Calculated properties

DFT (PBE) predicts that trigonal Cs3Sb2Br9 in P-3m1 has a calculated minimum direct energy gap of 2.014 eV. In experiments on it, the optical gap is 2.3 eV (powder).

GW (G0W0 from PBE) predicts that CaSe2 in No. 139 has a calculated minimum direct energy gap of 1.240 eV.

r²SCAN+D3(BJ) predicts that ordered Ga0.625Al0.375Se in No. 156 (+2% (0001) biaxial strain, out-of-plane dimension fixed) has a calculated minimum direct energy gap of 1.380 eV.

PBE+D3(BJ) predicts that w-boron nitride (+1.5% (0001) biaxial strain, out-of-plane dimension fixed) has a calculated minimum direct energy gap of 8.073 eV. Measurements on BN (hexagonal (layered), P63/mmc) find a smallest direct gap of 6.42 eV (film, 300 K, photocurrent excitation spectroscopy).

HSE06@PBE gives ordered Ga0.875Al0.125N in No. 156 (+2% (0001) biaxial strain, out-of-plane dimension fixed) a calculated minimum direct energy gap of 3.091 eV.

DFT (PBEsol) gives In2Ga3P2As3 in Cm a calculated minimum direct energy gap of 0.392 eV.

HSE06@PBE predicts that a 2D sheet of tungsten telluride (-0.8% in-plane uniaxial strain perpendicular to the shortest lattice vector) (remark: doubtful: the step to a band edge, which was taken from another method's bands, may not hold here) has a calculated minimum direct energy gap of 1.838 eV.

DFT (PBE) gives a 2D sheet of Hf2S2SeTe (remark: doubtful: the gap is so narrow that the bands may be crossed or inverted) a calculated minimum direct energy gap of 0.180 eV.

HSE06 hybrid DFT gives Ga3AlBa4Si4H4 in No. 156 (lattice fixed to that of Sr4AlGa3Si4H4) a calculated minimum direct energy gap of 1.461 eV.

MS2 gives Al3As2Sb in No. 156 (shear strain of +4.5% between the [11-20] and [1-100] directions) a calculated minimum direct energy gap of 1.088 eV.

GW (G0W0 from PBEsol) gives AlMgSe2I in No. 10 (shear strain of +5.4% between the [001] and [010] directions) a calculated minimum direct energy gap of 2.465 eV.

DFT (PBE) predicts that ZrO2 in P42/nmc has a calculated minimum direct energy gap of 4.159 eV. Measurements on ZrO2 (tetragonal, P42/nmc) find a smallest direct gap of 5.87 eV (film, nanostructure, 5 nm layers in Al2O3 nanolaminate, Al2O3 absorption subtracted, optical transmission and reflection).

DFT-LDA gives beta-silicon nitride (starting from the P63 structure) a calculated minimum direct energy gap of 4.299 eV. In experiments on Si3N4 (cubic spinel, Fd-3m), the band gap is 4.8 eV (powder, soft X-ray absorption and emission spectroscopy).

DFT-LDA gives ScGaLa2O6 in No. 123 (lattice fixed to that of La2GaAlO6) a calculated minimum direct energy gap of 2.787 eV.

r2SCAN meta-GGA gives cubic LAO in No. 221 (+3% [001] uniaxial strain) a calculated minimum direct energy gap of 3.717 eV. When unstrained LaAlO3 (R-3c) is measured, the band gap is 5.6 eV (single crystal, optical measurement).

HSE06@PBE gives a 2D sheet of BiSbSe3 a calculated minimum direct energy gap of 1.462 eV.

WC predicts that a 2D sheet of molybdenum disulphide (lattice fixed to that of MoSe2) has a calculated minimum direct energy gap of 1.378 eV.

r2SCAN meta-GGA gives BiLaO3 in No. 161 (+2% [0001] uniaxial strain) a calculated minimum direct energy gap of 3.626 eV.

PW91 predicts that gallium(III) arsenide (remark: doubtful: the gap is so narrow that the bands may be crossed or inverted) has a calculated minimum direct energy gap of 0.106 eV. Experimentally, it has a band gap of 1.42 eV (zincblende, 297 K, earlier measurement quoted from literature).

HSE06@PBE predicts that Zr2LaKO6 in No. 25 (under 8 GPa) has a calculated minimum direct energy gap of 5.288 eV.

DFT (PBE) gives Sn3S5Se in No. 156 a calculated minimum direct energy gap of 1.303 eV.

HSE06@PBE gives xenotime yttrium orthophosphate in No. 141 a calculated minimum direct energy gap of 8.107 eV. Experimentally, it has an optical gap of 8.55 eV (powder, 7 K, exciton peak in VUV luminescence excitation spectrum).

PBE+D3(BJ) predicts that ScInSe2Te in R3m has a calculated minimum direct energy gap of 1.268 eV.

DFT (PBEsol) predicts that B3PAsSb in No. 156 has a calculated minimum direct energy gap of 1.477 eV.

PBE0@PBE predicts that cesium lead triiodide in No. 38 (remark: doubtful: the k-mesh, or the interpolation on it, may be too coarse) has a calculated minimum direct energy gap of 2.594 eV.

HSE06@PBE gives Zn4SSeTe2 in No. 6 a calculated minimum direct energy gap of 1.242 eV.

SCAN predicts that AlBiSc2O6 in No. 187 has a calculated minimum direct energy gap of 2.437 eV.

HSE06@PBE predicts that CdZn3S2SeTe in No. 8 ((001) plane strained biaxially by +1.5%) has a calculated minimum direct energy gap of 1.268 eV.

DFT (PBE) predicts that ordered W0.5Mo0.5O3 in No. 4 (+3% [010] uniaxial strain) has a calculated minimum direct energy gap of 1.410 eV.

r²SCAN0+D4 gives ordered GaP0.6As0.4 in No. 160 (lattice fixed to that of Al5P3As2) a calculated minimum direct energy gap of 2.688 eV. In experiments on GaP0.6As0.4 (alloy, F-43m), the smallest direct gap is 2.16 eV (polycrystal, 1e+17 carriers per cm³, 300 K, electroreflectance).

DFT (PBE) gives a 2D sheet of SnSSe (lattice fixed to that of TiSSe) a calculated minimum direct energy gap of 1.231 eV.

GW (G0W0 from PBE) predicts that rubidium bromide in No. 221 ((001) plane strained biaxially by -2%) has a calculated minimum direct energy gap of 7.071 eV. Measurements on unstrained RbBr (rocksalt, Fm-3m) find a band gap of 7.4 eV.